Computed values

formula, space group, case, functional, remark, result, expt.
HfMnCo, #74, -, DFT (LDA), not the ground state, density of states within about 0.2 eV of the Fermi level 1.339 states/eV per atom; spin polarisation near the Fermi level -7.88 %; largest spin moment on one atom 0.371 μB, -
Pb2SSe, R-3m, -, DFT-PBEsol, -, transverse speed of sound in a polycrystal 1.975 km/s; elastic Debye temperature 217.9 K, -
CuCd, #227, -, DFT-PBE, -, density of states within about 0.2 eV of the Fermi level 0.260 states/eV per atom; mean Fermi velocity 13.75 10⁵ m/s, -
Ti2RuIrO8, Cmm2, -2% uniaxial strain along [010], DFT (LDA), -, density of states within about 0.4 eV of the Fermi level 0.450 states/eV per atom; largest spin moment on one atom 0.001 μB, -
CsCl-type NaBr, Pm-3m, -, DFT-PBEsol, -, volume 24.4 Å³ per atom, "NaBr (Fm-3m): volume = 26.65 Å³/atom (305 K, diffraction)"
YPbAsI2, #187, -, rVV10, -, lowest optical phonon at the zone centre (negative if imaginary) -80.43 cm⁻¹, -
TiNbN2, P4/mmm, -0.8% uniaxial strain along [001], DFT-PBE, "doubtful: the k-mesh, or the interpolation on it, may be too coarse", density of states within about 0.2 eV of the Fermi level 0.481 states/eV per atom; mean Fermi velocity 7.439 10⁵ m/s, -
In4Ga2Se5S, -, "sheet, -0.75% biaxial strain in its plane", MACE-MPA-0 (machine-learned potential), -, "energy relative to the unstrained cell 0.962 meV/atom; mean in-plane stress, positive in tension -0.611 N/m", -
EuTmMnC2, #62, -, PBE+U, -, formation energy -0.12 eV per atom, -
zinc silicon nitride, #160, -, DFT-PBEsol, -, mean electron effective mass 0.20 electron masses, -
ordered CdSe0.5Te0.5, #160, -, DFT-PBE, -, computed band gap 0.17 eV, -
alpha-quartz SiO2, P3221, "-3.6% uniaxial strain along [0001], other dimensions held", PBE+D3, -, computed smallest direct gap 6.135 eV, "unstrained SiO2 (P42/mnm): optical gap = 8.75 eV (single crystal, 290 K, optical absorption threshold)"
Hf2SnPtS8, #10, -, PET-OMAD-S+D3(BJ) (machine-learned potential), -, lowest optical phonon at the zone centre (negative if imaginary) 33.46 cm⁻¹, -
FeCo3S8, #148, -, DFT-r2SCAN, -, density of states within about 0.4 eV of the Fermi level 0.309 states/eV per atom; spin polarisation near the Fermi level 91.70 %; largest spin moment on one atom 1.010 μB, -
gallium monoselenide, #194, -, PBE+D3(BJ), -, density 6.021 g/cm³; mean distance to the nearest neighbour 2.741 Å; lattice constant a 3.764 Å; lattice constant c 6.686 Å; shortest distance from Ga to another atom 2.741 Å, GaSe (phase not stated): density = 5 g/cm³
Fe6Co5Ni, Pmmm, -, MACE-MPA-0 (machine-learned potential), -, volume 11.7 Å³ per atom, -
In4GaAlSb6, #156, -, PET-MAD-S 1.6 (machine-learned potential), -, shear modulus (Hill average) 22.51 GPa; Young's modulus (Hill average) 57.88 GPa; elastic constant C11 78.23 GPa; elastic constant C12 31.78 GPa; elastic constant C13 23.15 GPa; elastic constant C33 92.03 GPa, -
Cs2InNiF6, #225, -, PBE+U, -, net magnetic moment 0.12 μB per atom, -
CdO, Fm-3m, -, DFT-r2SCAN, -, bulk modulus 150 GPa, "bulk modulus = 148 GPa (monteponite, isothermal)"
IrNiGeSi, #99, -, rSCAN, -, density of states within about 0.2 eV of the Fermi level 0.355 states/eV per atom; mean Fermi velocity 5.174 10⁵ m/s, -
LuTaS2Se2, -, sheet, WC, -, density of states within about 0.2 eV of the Fermi level 0.139 states/eV per atom, -
Sn4O7Te, #25, in the unit cell of Zr4O7Te, DFT-r2SCAN, -, density of states within about 0.4 eV of the Fermi level 0.115 states/eV per atom, -
IrCoAgAl, F-43m, -, DFT-PBE, -, "density of states within about 0.2 eV of the Fermi level 1.095 states/eV per atom; mean Fermi velocity 2.638 10⁵ m/s; spin polarisation near the Fermi level -70.33 %; largest spin moment on one atom 1.220 μB; Drude plasma energy (mean over directions) 4.837 eV; resistivity times mean free path, ρλ (mean over directions) 9.143 10⁻¹⁶ Ω m²", -
carbon, #227, [110] axis strained uniaxially by -1.5%, DFT (LDA), -, lowest optical phonon at the zone centre (negative if imaginary) 1322 cm⁻¹; mean electronic relative permittivity 5.752; long-wavelength refractive index (mean over directions) 2.398, "unstrained C (diamond, Fd-3m): electronic permittivity = 5.7 (from n squared), refractive index = 2.42 (visible light)"
BaMnWSnO6, #216, -, DFT-PBE, doubtful: it includes the strain energy of another functional's geometry, formation energy -2.08 eV per atom, -
TiSiC2, #160, -, DFT-PBE, -, density 3.505 g/cm³; mean distance to the nearest neighbour 1.939 Å; lattice constant a 3.192 Å; lattice constant c 16.11 Å; mean distance from the Ti site to its 4 nearest neighbours 2.026 Å, -
BiSbSeTe2, #160, +3.6% biaxial (0001) strain at constant perpendicular cell length, PET-OMat-S+D3(BJ) (machine-learned potential), without LO-TO splitting, highest zone-center phonon frequency 156 cm⁻¹, -
TaWC2, #123, in the unit cell of TaNbC2, PET-OMat-S (machine-learned potential), -, shear modulus (Hill average) 155.0 GPa; Young's modulus (Hill average) 391.1 GPa; elastic constant C11 481.7 GPa; elastic constant C12 210.0 GPa; elastic constant C13 136.0 GPa; elastic constant C33 532.2 GPa, -
anti-Ruddlesden-Popper Sr4Sb2O, -, -, DFT-PBE, -, mean electron effective mass 0.22 electron masses, -
InGa3P4, R3m, +3% biaxial strain in the (0001) plane, DFT-PBEsol, -, volume 22.3 Å³ per atom, -
HfTi2Nb2N5, R3m, -1% uniaxial strain along [0001], DFT-PBE, -, "energy relative to the unstrained cell 1.197 meV/atom; uniaxial stress, positive in tension -3.523 GPa", -
CoPt2NiV4, #6, -, revPBE, -, density of states within about 0.2 eV of the Fermi level 0.910 states/eV per atom; spin polarisation near the Fermi level 15.92 %; largest spin moment on one atom 0.906 μB, -